First-principles data

## Ni3TeO6 (R3)
r2SCANh results
atomic volume: 10.3 Å³ per atom
lab value: volume = 10.34 Å³/atom (diffraction)

## MgCr2O4 (Cmcm)
vdW-DF2 results
a: 2.903 Å
lattice parameter b: 9.710 Å
lattice parameter c: 9.914 Å
lab value: a = 2.851, b = 9.489, c = 9.679 Å (powder, X-ray diffraction, on the paper's own axes)

## PdCrO$_{2}$ delafossite
revPBE+D3 results
enthalpy of formation: -1.26 eV atom⁻¹

## ZnWO4 (P2/c)
vdW-DF3-opt2 results
remark: without LO-TO splitting
highest Γ-point phonon frequency: 877 1/cm
lab value: highest zone-centre phonon = 906.9 cm⁻¹ (Raman scattering)

## cubic Co$_{3}$O$_{4}$
PBE+D3 results
remark: D3 may have made this false; in its own antiferromagnetic order
magnetization M: 0.00 μB/atom

## Cs2SnI6 (Fm-3m)
r2SCAN+D3 results
NAC-corrected ω$_{max}$ at Γ: 176 1/cm

## CdI2-type ZrSe$_{2}$
r2SCANh results
remark: the highest of several in any direction
ν$_{LO}$(Γ): 266 1/cm

## ReO3-type ScF$_{3}$
vdW-DF-cx results
atomic volume: 16.4 Å³ per atom
lab value: volume = 16.15 Å³/atom (300 K, diffraction)

## monoclinic GaTe (C2/m)
r2SCAN+D4 results
a: 17.701 Å
lattice parameter b: 4.086 Å
lattice parameter c: 10.586 Å
lattice angle β: 105.65 deg
lab value: a = 17.404, b = 4.077, c = 10.456 Å (on the paper's own axes)

## 1T-TiSe$_{2}$
vdW-DF2 results
remark: without LO-TO splitting
highest Γ-point phonon frequency: 252 1/cm

## rock-salt NaBr (Fm-3m)
revTPSS results
orientation-averaged shear modulus G: 12.1 GPa
E$_{iso}$: 30.0 GPa
isotropic transverse contraction ratio: 0.242
second-order elastic constant C$_{11}$: 41.8 GPa
second-order elastic constant C$_{12}$: 8.2 GPa
second-order elastic constant C$_{13}$: 8.2 GPa
lab value: shear modulus = 11 GPa (cubic, 293 K, polycrystalline average calculated from single-crystal elastic data), Young's modulus = 30 GPa (polycrystal, 298 K), Poisson's ratio = 0.27 (single crystal, 300 K, isotropic average of handbook single-crystal elastic constants), C11 = 41.1 GPa, C12 = 9.7 GPa (rock-salt, single crystal, 293 K)

## B2 LaAg
GGA-PBE results
enthalpy of formation: -0.27 eV atom⁻¹

## perovskite KMgF$_{3}$ (Pm$\bar{3}$m)
r2SCAN, harmonic results
remark: without LO-TO splitting
highest Γ-point phonon frequency: 474 1/cm
lab value: highest zone-centre phonon = 456.7 cm⁻¹ (single crystal, infrared reflectivity at room temperature)

## ilmenite CoTiO$_{3}$, r2SCAN+U relaxed structure
B3LYP results
calculated minimum direct energy gap: 3.83 eV

## CrOCl (Pmmn)
r2SCANh results
magnetization M: 1.00 μB/atom

## Nd10OSe14 (I41/acd)
optB86b-vdW results
atomic volume: 25.3 Å³ per atom
lab value: volume = 25.10 Å³/atom (293 K, diffraction)